- InAl5 [P2/m]: r²SCAN density of states within about 0.4 eV of the Fermi level 0.353 states/eV per atom
- GeSi3Sn2 [Imm2], neutral Si interstitial, periodic cell with 30 atoms: r²SCAN+rVV10 density of states within about 0.4 eV of the Fermi level 0.140 states/eV per atom
- Ge2Ir3La [P6/mmm], Lu-on-La substitution, 1 of 6 replaced: PBEsol density of states within about 0.4 eV of the Fermi level 0.339 states/eV per atom
- C2Hf2N3Ti3 [Cm], Si-on-C substitution (next to 3 Hf and 3 Ti), 16.7% Si-doped: PBEsol density of states within about 0.4 eV of the Fermi level 0.319 states/eV per atom
- AlB2-type B2Zr [P6/mmm]: PBEsol density of states within about 0.4 eV of the Fermi level 0.098 states/eV per atom
- L10 NiPt [P4/mmm]: PBEsol density of states within about 0.4 eV of the Fermi level 1.457 states/eV per atom, spin polarisation near the Fermi level -34.91 %, largest spin moment on one atom 0.674 μB, Drude plasma energy (mean over directions) 7.065 eV, Drude plasma energy (in the basal plane) 7.184 eV, Drude plasma energy (along c) 6.819 eV [experimental value: Ni0.5Pt0.5 (alloy, Fm-3m): ordered moment = 0.28 μB (for Ni, magnetic diffuse neutron scattering)]
- Si5Sn3 [P1], neutral missing Si atom (site 1 of 5), periodic cell with 32 atoms: PBE density of states within about 0.4 eV of the Fermi level 0.181 states/eV per atom
- NbSe2Te2W [P-6m2], Ta-on-W substitution, 25% Ta-doped: PBE (remark: doubtful) density of states within about 0.4 eV of the Fermi level 0.546 states/eV per atom
- CSi3 [P-4m2], As-on-C substitution, 25% As-doped: GFN1-xTB (tight binding) density of states within about 0.4 eV of the Fermi level 0.170 states/eV per atom
- Heusler AlNi2Ti, neutral missing Ni atom, periodic cell with 32 atoms: PBEsol density of states within about 0.4 eV of the Fermi level 0.799 states/eV per atom
- CoCuSi4 [R-3m], Ag-on-Cu substitution, 1 of 4 replaced: r²SCAN density of states within about 0.4 eV of the Fermi level 0.256 states/eV per atom
- simple cubic Ge, neutral N interstitial, periodic cell with 32 atoms: LDA density of states within about 0.4 eV of the Fermi level 0.458 states/eV per atom
- Ag3Cu3Sn2 [Pm]: TPSS density of states within about 0.4 eV of the Fermi level 0.246 states/eV per atom
- C3Ta2Zr [Pmmn], N-on-C substitution (next to 2 Ta and 4 Zr), 16.7% N-doped: LAK density of states within about 0.4 eV of the Fermi level 0.271 states/eV per atom
- β-MgPd3 [Pm-3m], Ce-on-Mg substitution, 25% Ce-doped: revPBE (remark: doubtful: the average over energy may be far from the value at the Fermi level itself, and can even change the other way) density of states within about 0.4 eV of the Fermi level 0.830 states/eV per atom
- C2Ge3Si5 [Cm]: GFN1-xTB (tight binding) density of states within about 0.4 eV of the Fermi level 0.114 states/eV per atom
- RhPt [R-3m]: LDA (VWN) density of states within about 0.4 eV of the Fermi level 1.544 states/eV per atom
- NbO6Sr2Ti [P4/mmm]: LDA density of states within about 0.4 eV of the Fermi level 0.211 states/eV per atom
- Mo2Si10W3 [Fmmm]: r²SCAN+rVV10 density of states within about 0.4 eV of the Fermi level 0.094 states/eV per atom
- Pt3PdGeSi3 [Pm], Al substituting for Si (next to 2 Pd, 4 Pt and 2 Si), 16.7% Al: PBE density of states within about 0.4 eV of the Fermi level 0.251 states/eV per atom
- C4MoSi3 [Cm], neutral C on the Si site (site 5 of 6), periodic cell with 32 atoms: GFN1-xTB (tight binding) density of states within about 0.4 eV of the Fermi level 0.300 states/eV per atom
- Ca7Sr [P-6m2]: PBEsol (remark: doubtful) density of states within about 0.4 eV of the Fermi level 1.313 states/eV per atom
- NbTi3C4 [Pmmm], B substituting for C (site 2 of 3), 25% B: r²SCAN density of states within about 0.4 eV of the Fermi level 0.163 states/eV per atom
- AlCu2Ni [F-43m], neutral missing Cu atom (next to 4 Al and 4 Cu), periodic cell with 32 atoms: r²SCAN density of states within about 0.4 eV of the Fermi level 0.396 states/eV per atom
- B2Mn [P6/mmm]: LDA density of states within about 0.4 eV of the Fermi level 0.341 states/eV per atom, largest spin moment on one atom 1.995 μB [experimental value: ordered moment = 2.6 μB (for Mn, by neutron diffraction)]
- CN2Ti3 [C2/c]: PBE density of states within about 0.4 eV of the Fermi level 0.334 states/eV per atom
- Al5CuMo2 [P4/mmm]: PW91 density of states within about 0.4 eV of the Fermi level 0.175 states/eV per atom
- C2HfTa [R-3m], B-on-C substitution, 1 of 14 replaced: r²SCAN+D3(BJ)-ATM density of states within about 0.4 eV of the Fermi level 0.252 states/eV per atom
- CN2Nb2Ta [P3m1], B-on-C substitution, 1 of 4 replaced: r²SCAN density of states within about 0.4 eV of the Fermi level 0.429 states/eV per atom
- Mo3Co3SnGeSi2 [Pm]: LDA density of states within about 0.4 eV of the Fermi level 0.914 states/eV per atom
- NbP2Ta [Cm], neutral Ta interstitial, periodic cell with 36 atoms: PBEsol density of states within about 0.4 eV of the Fermi level 0.330 states/eV per atom
- RuCoAl12 [Amm2], neutral Al vacancy (next to 10 Al and 1 Ru), 28-atom cell: PBE density of states within about 0.4 eV of the Fermi level 0.308 states/eV per atom